Simulation summary

| Compound | Space group | Case | Theory | Remark | Result | measured |
|---|---|---|---|---|---|---|
| orthorhombic Zr2PbBaO6 | Pmm2 | - | TPSS | doubtful: it includes the strain energy of another functional's geometry | formation energy per atom -2.96 eV atom⁻¹ | - |
| rhombohedral CdPb4S2Se3 | R3m | 8 GPa | PET-MAD-S 1.6 (machine-learned potential) | - | atomic volume 24.0 Å³ per atom | - |
| tetragonal Rb2SCl4Br2 | I4/mmm | - | DD-RSH-CAM | - | theoretical Eg^dir 3.973 eV | - |
| cubic BiTe | Fm-3m | +0.75% equibiaxial strain in (001) | r2SCAN+D3(BJ) | - | atomic volume 33.5 Å³ per atom | unstrained BiTe (Fm-3m): volume = 33.85 Å³/atom (diffraction) |
| rhombohedral Pb3Zn2S3Se2 | R-3m | - | hybrid DFT (HSE06) | - | theoretical Eg^dir 1.023 eV; median energy of optical transitions 3.670 eV | - |
| rhombohedral C4H6N4O4 | R-3 | - | r2SCAN+D4 | - | atomic volume 9.0 Å³ per atom | volume = 9.41 Å³/atom (293 K, diffraction) |
| tetragonal SnCo2Sc | P4/mmm | P4/mmm ordering, 67% unlike pairs | PBEsol+DMFT | - | largest paramagnetic-state d-shell local moment at long times 0.299 μ_B; largest instantaneous d-shell magnetic moment 1.392 μ_B; ratio of the quasiparticle effective mass to the band mass 1.614 | - |
| monoclinic Hg4CdMgS6 | Cm | uniaxial [100] strain of -1.6% | hybrid DFT (HSE06) | - | cell parameter a 7.084 Å; unit-cell edge length b 12.56 Å; unit cell dimension c 6.811 Å; volumetric mass density 6.198 g/cm3; mean NN distance 2.511 Å; smallest first-neighbour distance of sulfur 2.449 Å | - |
| orthorhombic ZrUCsTe5 | Pmma | under +2.25% shear between [001] and [010] | PBEsol+D3(BJ)-ATM | - | near-Fermi-level density of states (DOS, window half-width ≈ 0.4 eV) 0.884 states/eV per atom; spin polarization around the Fermi energy 69.18 %; maximum local spin moment 1.784 μ_B | - |
| TiNi4In3 | I4/mmm | - | DFT (r2SCAN) | - | formation energy per atom -0.26 eV atom⁻¹ | - |
| Kr | Im-3m | - | GW (G0W0@LDA) | - | theoretical Eg^dir 11.32 eV | Kr (solid, Fm-3m): band gap = 11.7 eV (from Wannier series limit, n=2 and 3 lines, optical exciton series) |
| rhombohedral Al4InAs4Sb | R3m | - | DFT (r2SCAN) | - | formation energy per atom -0.47 eV atom⁻¹ | - |
| rocksalt NaCl | - | +2.25% equibiaxial strain in (110) | DFT-PBEsol | - | total (electronic + ionic) dielectric constant 6.6 | unstrained NaCl (Fm-3m): static permittivity = 5.62 (293 K, at 2 MHz) |
| monoclinic AlSc3N4 | P2/m | +0.75% equibiaxial strain in (100) | DFT (r2SCAN) | - | E_strain 1.578 meV atom⁻¹; average of the two in-plane principal stresses (tension taken as positive) 3.428 GPa | - |
| Nb3Mn5Co3Zn | P3m1 | +1.5% uniaxial strain along [0001], other dimensions held | DFT-PBEsol | - | theoretical band-gap energy 0.00 eV | - |
| tetragonal PtZrO4 | I41md | - | DFT-PBEsol | - | elastic modulus C13 204.2 GPa; elastic modulus C33 366.1 GPa; elastic modulus C44 81.58 GPa; Hill-averaged Poisson ratio 0.354; polycrystalline longitudinal elastic wave velocity vl 6.332 km s⁻¹; polycrystalline transverse sound velocity 3.014 km s⁻¹ | - |
| tetragonal InAg3 | I4/mmm | uniaxial [001] strain of +0.8% | DFT (r2SCAN) | - | cell parameter a 4.196 Å; unit cell dimension c 8.356 Å; volumetric mass density 9.898 g/cm3; mean NN distance 2.961 Å; smallest first-neighbour distance of indium 2.961 Å; longest In–X distance (X = first-shell neighbor) 2.967 Å | - |
| tetragonal Al4CuRu | P4/mmm | - | DFT (r2SCAN) | - | cell parameter a 4.113 Å; unit cell dimension c 5.778 Å; volumetric mass density 4.631 g/cm3; mean NN distance 2.510 Å; smallest first-neighbour distance of aluminum 2.509 Å; longest Al–X distance (X = first-shell neighbor) 2.517 Å | - |
| tetragonal SnCa2GeO6 | I4/m | - | hybrid DFT (HSE06) | - | formation energy per atom -2.31 eV atom⁻¹ | - |
| tetragonal Bi4CuPd3Sr2 | P-4m2 | uniaxial [100] strain of -0.8% | DFT-PBEsol | - | near-Fermi-level density of states (DOS, window half-width ≈ 0.2 eV) 0.447 states/eV per atom; E_strain -0.037 meV atom⁻¹; uniaxial stress (+ tensile, − compressive) -0.194 GPa | - |
| monoclinic TiMo3Te8 | C2/m | at the lattice parameters of Zr3TiTe8 | r2SCAN+rVV10 | - | near-Fermi-level density of states (DOS, window half-width ≈ 0.4 eV) 0.508 states/eV per atom; spin polarization around the Fermi energy 16.83 %; maximum local spin moment 2.032 μ_B | - |
| rhombohedral PdBa2Se | R-3m | - | DFT-PBEsol | - | G_VRH 18.14 GPa; Young's modulus E in the Hill approximation 46.56 GPa; elastic modulus C11 58.11 GPa; elastic modulus C12 20.55 GPa; elastic modulus C13 27.55 GPa | - |
| monoclinic AuAg2RbSe2 | C2/m | - | r2SCAN+D3(BJ)-ATM | - | orientationally averaged effective hole mass (harmonic average) 0.501 m_e | - |
| orthorhombic Ti2WNbO8 | C222 | - | DFT (r2SCAN) | - | cell parameter a 5.570 Å; unit-cell edge length b 8.806 Å; unit cell dimension c 5.570 Å; volumetric mass density 6.084 g/cm3; mean NN distance 1.967 Å | - |